{"compound": "tetragonal Hf2Co2In (100)", "space_group": "P4/mbm, tetragonal", "system": "10.6 Å film", "method": "MS-PBEl", "work function Φ [eV]": 3.54}
{"compound": "orthorhombic AuGa", "space_group": "Pnma, orthorhombic", "experiment": "volume 17.14 Å³/atom (diffraction)", "method": "PBEsol", "V/N [Å³/atom]": 17.4}